Computed values

- LaNi2Ge2 in I4/mmm: r2SCAN mass density 7.696 g/cm3, ⟨dNN⟩ 2.548 angstrom, cell parameter a 4.184 angstrom, unit-cell parameter c 9.897 angstrom, average Ni-site bond length (4 nearest neighbors) 2.376 angstrom; vs experiment: a = 4.186, c = 9.904 Å (ThCr2Si2-type body-centred tetragonal, 300 K, powder XRD)
- Pd3Se5Sn in R3: r2SCAN bulk modulus 60 GPa
- BaH6Pd in R-3m: PBEsol+SOC Debye temperature from elastic constants 301.8 K
- F6MgSi in Fm-3m: PBEsol G_VRH 49.68 GPa, Young's modulus (Voigt–Reuss–Hill average) 126.2 GPa, elastic stiffness c11 220.3 GPa, elastic stiffness c12 27.38 GPa, elastic stiffness c44 30.78 GPa
- Au3In in Pm-3m: PBEsol average DOS within approximately ±0.2 eV of the Fermi level 0.305 states/eV per atom, average Fermi velocity 12.15 10⁵ m/s, ħω_p (directional average) 8.222 eV, directionally averaged resistivity–mean free path product 8.893 10⁻¹⁶ Ω m²
- LT-GePtTi, uniaxial strain ∥ [110]: +1.5%, transverse dimensions constant: evGW@r2SCAN theoretical bandgap 1.35 eV
- glaserite-type K3O8V2Y, in the unit cell of K3ScV2O8: HSE06 ⟨dNN⟩ 1.927 angstrom, average Y-site bond length (6 nearest neighbors) 2.213 angstrom
- Al3NP2 in P3m1, -3% biaxial strain in the (0001) plane: PBEsol theoretical bandgap 0.00 eV
- F2K3N4Rb in Cm, pressure: 5 GPa: PET-MAD-S 1.6 (machine-learned potential) (remark: without LO-TO splitting) ω_max(Γ) 1957 cm⁻¹
- Ge2Ru3Ta in P4/mmm, uniaxial strain ε = -1.6% along [001]: PET-OMat-S (machine-learned potential) volume per atom 14.6 Å3/atom
- 2H-WTe2 in P63/mmc, -1.6% uniaxial strain along [0001]: vdW-DF-cx minimum optical phonon frequency ω_min at the Γ point (imaginary modes negative) 21.60 cm⁻¹
- KRbAl2Si2 in P4mm: HSE06 theoretical bandgap 0.00 eV
- AgAl3Ti2 in Cmmm: PBEsol E_f -0.36 eV/atom
- Si3Sr2Zn in Cm: PBEsol volume per atom 21.7 Å3/atom
- C3VZr2 in I4/mmm: MS0 average DOS within approximately ±0.2 eV of the Fermi level 0.358 states/eV per atom
- CrSi2 in Fddd, +3% biaxial strain in the (001) plane: rev-vdW-DF2 theoretical bandgap 0.15 eV; vs experiment: unstrained CrSi2 (P6222): band gap 0.35 eV